DFT results

[DFT-r2SCAN] rhombohedral AsAuBa2 (R-3m, No. 166): atomic volume = 37.9 Å^3/atom
[DFT-r2SCAN] monoclinic AsCu3Se2Te2 (C2, No. 5): atomic volume = 23.9 Å^3/atom
[DFT-r2SCAN] cubic perovskite BaMoO3 (Pm-3m, No. 221), +3.6% biaxial strain in the (001) plane: atomic volume = 13.8 Å^3/atom
[vdW-DF-C09] monoclinic CCa2I2N2 (C2/m, No. 12): atomic volume = 24.5 Å^3/atom
[BLYP] monoclinic lead(II) zirconate (P2_1/m, No. 11), at 12 GPa: atomic volume = 13.6 Å^3/atom [experiment: PbZrO3 (Pbam) at ambient pressure: volume 14.27 Å³/atom (100 K, diffraction)]
[DFT (LDA)] monoclinic Al8CaCdO14 (C2, No. 5): atomic volume = 12.0 Å^3/atom
[DFT-HSE06] tetragonal CaGeMg (P4/nmm, No. 129): atomic volume = 23.8 Å^3/atom
[DFT-r2SCAN] orthorhombic Ca2ScSe3 (Immm, No. 71): atomic volume = 23.8 Å^3/atom
[GFN1-xTB (tight binding)] monoclinic ordered Ga0.25Al0.75P0.75Sb0.25 (Cm, No. 8), at 4 GPa: atomic volume = 21.3 Å^3/atom
[DFT-r2SCAN] orthorhombic ordered Mg0.5Zn0.5O (Cmmm, No. 65), at 3 GPa: atomic volume = 12.1 Å^3/atom
[SevenNet-0 (machine-learned potential)] NiZnGa (Pmmm): atomic volume = 15.2 Å^3/atom
[SevenNet-l3i5 (machine-learned potential)] rhombohedral CaHPZn (R-3m, No. 166): atomic volume = 17.0 Å^3/atom
[vdW-DF-C09] orthorhombic Cu2MgTa (Pmmm, No. 47): atomic volume = 14.5 Å^3/atom
[DFT-PBEsol] cubic CdHgLaSc (F-43m, No. 216): atomic volume = 25.2 Å^3/atom
[DFT-PBEsol] tetragonal ruthenia (P4_2/mnm, No. 136): atomic volume = 10.3 Å^3/atom [experiment: volume 10.45 Å³/atom (diffraction)]
[DFT-PBEsol] cubic Ag2BPd6 (Fm-3m, No. 225): atomic volume = 14.3 Å^3/atom